First-principles data

hexaindium heptasulfide (In6S7) [P21/m]
functional: optB86b-vdW
volume: 23.1 Å³/atom
experiment: volume = 22.86 Å³/atom (diffraction)

C15 LuRh2 [Fd-3m]
functional: optB86b-vdW
lattice constant a: 7.411 Å
experiment: a = 7.355 Å (diffraction)

jamesonite (Pb4FeSb6S14)
functional: r²SCAN+D4
energy of formation: -0.46 eV/atom

ZnTe [F-43m]
functional: PBE+D3
lattice constant a: 6.086 Å
experiment: a = 6.089 Å (diffraction)

CeRu2Si2 [I4/mmm]
functional: r²SCAN+D4
energy of formation: -0.95 eV/atom

Pb3BiV3O12 [Cc]
functional: r²SCAN+rVV10
energy of formation: -2.12 eV/atom

monoclinic arsenic telluride
functional: BEEF-vdW
bulk modulus: 16 GPa
experiment: bulk modulus = 24 GPa (powder, high-pressure X-ray diffraction)

orthorhombic OsB2 [Pmmn]
functional: PBE0
isotropic shear modulus: 183 GPa
isotropic Young's modulus: 466 GPa
isotropic Poisson's ratio: 0.272
elastic constant C11: 625 GPa
elastic constant C12: 179 GPa
elastic constant C13: 126 GPa
experiment: Young's modulus = 410 GPa

potassium metaborate (KBO2) [R-3c]
functional: RPBE
energy of formation: -2.19 eV/atom
experiment: formation enthalpy = -981.6 kJ/mol (298.15 K)

ScPd [Pm-3m]
functional: HSEsol
lattice constant a: 3.269 Å
experiment: a = 3.283 Å (CsCl type)

inverse spinel nickel ferrite [Imma]
functional: BLYP
energy of formation: -1.27 eV/atom
experiment: NiFe2O4 (trevorite, Fd-3m): formation enthalpy = -1070.5 kJ/mol (298 K)

cubic perovskite thallium manganese chloride
functional: r2SCAN
volume: 25.1 Å³/atom

body-centered tetragonal indium
functional: rev-vdW-DF2
isotropic shear modulus: 7.06 GPa
isotropic Young's modulus: 19.9 GPa
isotropic Poisson's ratio: 0.412
elastic constant C11: 63.2 GPa
elastic constant C12: 22.5 GPa
elastic constant C13: 31.9 GPa
experiment: shear modulus = 3.63 GPa (A6 (tetragonal)), Young's modulus = 11 GPa (face-centred tetragonal), Poisson's ratio = 0.46 (298 K), C11 = 44.5 GPa (single crystal, 293 K), C12 = 39.5 GPa (single crystal, 293 K), C13 = 41 GPa (tetragonal, In type)

Ba4Ge3S9Cl2 [P63]
functional: HSE06+D3
volume: 26.9 Å³/atom
experiment: volume = 27.96 Å³/atom (293 K, diffraction)

rocksalt yttrium antimonide [Fm-3m]
functional: r²SCAN, corrected for spin-orbit coupling
energy of formation: -1.40 eV/atom
experiment: formation enthalpy = -249.3 kJ/mol (powder, high-temperature direct synthesis calorimetry)

L10 FePt [P4/mmm]
functional: HSE06
energy of formation: -0.51 eV/atom
experiment: formation enthalpy = -45.9 kJ/mol (give or take 0.02)

Heusler Pd2HfAl
functional: revPBE+D3
energy of formation: -0.80 eV/atom

CrB-type niobium monoboride
functional: vdW-DF3-opt2
volume: 11.3 Å³/atom
experiment: volume = 11.39 Å³/atom (diffraction)

Hf3Si2 [P4/mbm]
functional: r2SCAN
volume: 17.9 Å³/atom

CdI2-type manganese(II) iodide, at the r2SCAN+U+rVV10 geometry
functional: G0W0 from r²SCAN+U with spin-orbit coupling
calculated band gap: 4.00 eV
experiment: MnI2 (P-3m1): band gap = 4.4 eV (film, 1 layer, scanning tunnelling microscopy and spectroscopy)

Bi12TiO20 [I23]
functional: PBEsol
volume: 15.8 Å³/atom
experiment: volume = 16.09 Å³/atom (293 K, diffraction)

orthorhombic yttrium orthoferrite
functional: rev-vdW-DF2
lattice constant a: 5.631 Å
lattice constant b: 7.570 Å
lattice constant c: 5.252 Å
experiment: a = 5.588, b = 7.595, c = 5.274 Å (diffraction, on the paper's own axes)

Tl3TaS4 [I-43m]
functional: MS2
energy of formation: -0.66 eV/atom

chromium hexacarbonyl (CrC6O6) [Pnma]
functional: r2SCAN
volume: 15.6 Å³/atom
experiment: volume = 15.90 Å³/atom (diffraction)